ZnMgSe2 (space group P3m1), +0.8% (0001) biaxial strain by DFT-PBEsol (remark: without LO-TO splitting) → ω_max(Γ) 289 cm-1
AlB7N8 (space group Imm2) by PET-MAD-S 1.6+D3(BJ) (machine-learned potential) → V/N 9.8 Å3/atom
Cr7SrO12 (space group Im-3) by DFT-r2SCAN → maximum atom-resolved spin moment 3.030 Bohr magnetons
GaInP2 (space group Pmn2_1), -0.75% (001) biaxial strain by MACE-MPA-0 (machine-learned potential) → strain-induced change in total energy 0.849 meV atom⁻¹, average in-plane stress (tensile positive) -0.764 GPa
wurtzite cuprous chloride (space group P6_3mc) by SevenNet-l3i5 (machine-learned potential) → V/N 19.7 Å3/atom [observed: volume = 21.25 Å³/atom (diffraction)]
AlBiSc2O6 (space group R3), +2% strain applied along the [0001] axis by WC → strain-induced change in total energy 2.382 meV atom⁻¹, longitudinal stress in uniaxial tension (+) or compression (−) 3.193 GPa
willemite-II silicon nitride (space group I-43d), sheared by +3.38% between the [001] and [110] axes by DFT-PBEsol → electron effective mass 0.80 m_e [observed: Si3N4 (amorphous): electron mass = 0.5 m_e (film, approximate value)]
WVS4 (space group P-6m2) by MACE-MPA-0 (machine-learned potential) (remark: doubtful: it includes the strain energy of another functional's geometry) → enthalpy of formation -0.80 eV per atom
SnGeTe2 (space group R-3m), -0.8% biaxial strain in the (0001) plane by DFT-PBEsol → theoretical band gap 0.00 eV
sulvanite-type copper tantalum telluride by PET-MAD-S 1.6 (machine-learned potential) → V/N 26.5 Å3/atom
CaSe2 (space group I4/mmm), +1% strain applied along the [001] axis by PBE+D3(BJ) → lowest ω_opt(Γ) (< 0 if imaginary) 15.20 cm-1
Ga2Ni3Sb2 (space group C2/m), +1.5% strain applied along the [100] axis by PET-OMat-S (machine-learned potential) → V/N 17.2 Å3/atom
SnSiS4 (space group Fmm2) by DFT-PBE → theoretical band gap 1.71 eV
PbZrO3 (PZO) (space group I4/m) by DFT-PBE → electron effective mass 0.42 m_e
ThSi (thorium monosilicide) (space group P6_3/mmc), +3% strain applied along the [0001] axis by DFT-r2SCAN → V/N 34.6 Å3/atom [observed: unstrained ThSi (Pnma): volume = 24.08 Å³/atom (diffraction)]
MoTiC2 (space group P4/mmm) by DFT-r2SCAN → V/N 10.2 Å3/atom